Q: What does DFT (LDA) give for ZrSi in Fm-3m, cubic?
A: The volume is 18.6 Å³ per atom.
In the lab, ZrSi (Cmcm) shows a volume of 17.49 Å³/atom (diffraction).

Task: estimate the hybrid DFT (HSE06) result for RhAg4 in I4/m (+1.2% uniaxial strain along [001]).
Answer: volume 16.7 Å³ per atom

Q: What does hybrid DFT (HSE06) give for YNiSi in P-6m2, hexagonal (remark: doubtful: it includes the strain energy of another functional's geometry)?
A: The energy of formation is -0.82 eV per atom.

Task: estimate the HSE06+D3(BJ) result for 2H-WSe₂ (at a pressure of 0.5 GPa).
Answer: computed band gap 1.44 eV
Experimentally, WSe2 (2H, P63/mmc) at ambient pressure has a band gap of 1.2 eV.

Q: What does SOGGA11 give for Hf₄NbMoC₆ in C2/m, monoclinic?
A: The density of states within about 0.4 eV of the Fermi level is 0.262 states/eV per atom.

Q: What does sX-LDA give for PtCu₂Al₄ in Cmmm, orthorhombic?
A: The density of states within about 0.2 eV of the Fermi level is 0.153 states/eV per atom.

Task: estimate the MACE-MPA-0 (machine-learned potential) result for In₂AlPAs₂ in Cm, monoclinic.
Answer: volume 26.3 Å³ per atom

Task: estimate the DFT-PBEsol result for KTlS in P2₁/m, monoclinic.
Answer: energy of formation -0.73 eV per atom